With GGA-PBEsol, we obtain for Zr3CN (R3c) (+3% biaxial strain in the (0001) plane) a unit-cell edge length a of 5.826 Å, a cell parameter along the c axis of 15.50 Å, a theoretical density of 6.553 g/cm³, a mean nearest-neighbour distance of 2.291 Å, a shortest bond length from Zr to its first coordination sphere of 2.284 Å and a maximum first-shell bond length around zirconium of 2.344 Å.

With GGA-PBEsol, we obtain for GaB2N2P (Imm2) an average volume per atom of 14.2 Å3/atom.

With GGA-PBE, we obtain for Na3CuI4 (R-3m) a theoretical density of 4.224 g/cm³, a mean nearest-neighbour distance of 3.123 Å, a unit-cell edge length a of 4.429 Å, a cell parameter along the c axis of 44.45 Å and a mean Na-site bond distance (CN = 6) of 3.224 Å.

Calculations on CuRu (Cmmm) with GGA-PBEsol yield a theoretical density of 10.69 g/cm³, a mean nearest-neighbour distance of 2.551 Å, a unit-cell edge length a of 2.693 Å, a unit cell dimension b of 4.333 Å, a cell parameter along the c axis of 4.381 Å and a mean Ru-site bond distance (CN = 14) of 2.729 Å.

With GGA-PBEsol, we obtain for YNbO4 (P21) (-2.4% biaxial strain in the (100) plane, other dimensions held) a strain energy per atom of 15.88 meV/atom and a mean in-plane stress σ∥ (positive = tensile) of -8.613 GPa.

With r²SCAN, we obtain for V2Ta Laves phase (Fd-3m) (under uniaxial strain of +1% in the [001] direction) an average volume per atom of 14.9 Å3/atom. As measured, unstrained V2Ta (Fd-3m) has a volume of 15.29 Å³/atom (diffraction).

Calculations on In4O4SeS (P-6m2) (-1% biaxial strain in the (0001) plane) with GGA-PBEsol yield a strain energy per atom of 2.103 meV/atom and a mean in-plane stress σ∥ (positive = tensile) of -2.019 GPa.

Calculations on VHfSe4 (Pc) with LAK yield a density of states N(E) averaged over approximately EF ± 0.4 eV of 0.335 states/eV per atom, a spin polarization P close to the Fermi level of 78.94 % and a maximum local spin moment of 1.737 μB.